First-principles data

According to PBE, FeCo₅Pt₆ (Cmmm, orthorhombic) (+1.5% biaxial strain in the (001) plane) has a net magnetic moment of 1.2 μB/atom.
At the WC level, a nanosheet of TaVNb₂S₈ (-2.4% biaxial strain in its plane) shows a net magnetic moment of 0.1 μB/atom.
At the PBE level, bcc iron (Im3̄m, cubic) (+1% biaxial strain in the (001) plane) shows a net magnetic moment of 2.2 μB/atom. Experimentally, unstrained Fe (Im-3m) has a saturation moment per atom of 2.22 μB (bulk).
According to PW91, Fe₂RhCo (Cmmm, orthorhombic) (+1.5% biaxial strain in the (100) plane, other dimensions held) has a net magnetic moment of 2.1 μB/atom.
At the LAK level, Sr₂FeNbO₆ (strontium iron niobate) (P4/mmm, tetragonal) shows a net magnetic moment of 0.5 μB/atom.
According to vdW-DF-C09, Co₆AgNi (P6̄m2, hexagonal) has a net magnetic moment of 1.3 μB/atom.
At the PBE level, YFe₈CoGe₂ (I4₁/amd, tetragonal) shows a net magnetic moment of 1.5 μB/atom.
At the PBE level, PdPtMn₂ (F4̄3m, cubic) (remark: not the ground state) shows a net magnetic moment of 2.0 μB/atom.
According to PBEsol, NiTe (nickel(II) telluride) (P6₃/mmc, hexagonal) (on the lattice of CrTe) has a net magnetic moment of 0.0 μB/atom.
At the r²SCAN level, CsCeO2 (P4/mmm) (remark: doubtful: the run may have ended in a false, metastable or unconverged electronic or spin state) shows a net magnetic moment of 0.1 μB/atom.
At the LDA level, TiAlO₃ (R3c, rhombohedral) (+3% uniaxial strain along [1-100]) shows a net magnetic moment of 0.2 μB/atom.
At the PBE level, KCrS₂ (potassium chromium disulfide) (R3̄m, rhombohedral) (spins alternating (10-11) planes) shows a net magnetic moment of 0.0 μB/atom.
According to PBEsol, CoPd2Ni (Cmmm) has a net magnetic moment of 0.8 μB/atom.
According to PBEsol, Mn₂SbBr (R3m, rhombohedral) has a net magnetic moment of 0.0 μB/atom.
At the PBE level, Sr₂RhO₄ (distrontium rhodate) (I4/mmm, tetragonal) shows a net magnetic moment of 0.1 μB/atom.
According to RPBE, CdCu2O3 (P3m1) has a net magnetic moment of 0.3 μB/atom.
According to PW91, W3Mn3B4 (Amm2) has a net magnetic moment of 0.5 μB/atom.
At the r²SCAN level, MnCoNiAl (P4mm, tetragonal) shows a net magnetic moment of 1.2 μB/atom. Measurements on MnCoNiAl (alloy, Pm-3m) find a saturation moment per atom of 1.175 μB (5 K, magnetisation isotherm to 50 kOe).
At the LDA (VWN) level, TiAg (Pm3̄m, cubic) (on the lattice of MgAg) shows a net magnetic moment of 0.5 μB/atom.
According to r²SCAN, Sr2MnVO6 (Pmm2) (on the lattice of Ba2MnVO6) has a net magnetic moment of 0.4 μB/atom.
According to WC, BaCoOSe (Cmcm) has a net magnetic moment of 0.7 μB/atom.
According to PBE, MnGa₄ (Im3̄m, cubic) (+3.6% biaxial strain in the (001) plane) has a net magnetic moment of 0.0 μB/atom.
At the PBE level, SnReS₄ (P2/m, monoclinic) (on the lattice of SnReSe4) shows a net magnetic moment of 0.2 μB/atom.
According to r²SCAN, Mg₂Mn₂Ta₂O₉ (P3̄c1, trigonal) has a net magnetic moment of 0.0 μB/atom.
According to PBE+D3(BJ), MoVS₃Se (P3m1, trigonal) (+1.5% uniaxial strain along [1-100]) has a net magnetic moment of 0.1 μB/atom.
According to LDA, PbCNi3 (Pm-3m) (on the lattice of MgCNi3) has a net magnetic moment of 0.0 μB/atom.
According to PBE, LaTiO₃ (lanthanum titanium trioxide) (P3m1, trigonal) (on the lattice of LaScO3) has a net magnetic moment of 0.2 μB/atom. As measured, unstrained LaTiO3 (phase not stated) has a saturation moment per atom of 0.0014 μB (polycrystal, 4.2 K, weak ferromagnet, approximate value).
According to PBEsol, Li₂NiAlO₄ (C2/m, monoclinic) has a net magnetic moment of 0.1 μB/atom.
At the WC level, HFeO2 (Cmcm) (remark: not the ground state) shows a net magnetic moment of 1.0 μB/atom.
At the PBE+U level, SrSc₂NiO₅ (I4/mcm, tetragonal) shows a net magnetic moment of 0.2 μB/atom.
At the PBE+U level, FeAlTiO₅ (Cmc2₁, orthorhombic) shows a net magnetic moment of 0.6 μB/atom.
At the PBE level, V₃O₂F₄ (Pmn2₁, orthorhombic) shows a net magnetic moment of 0.8 μB/atom.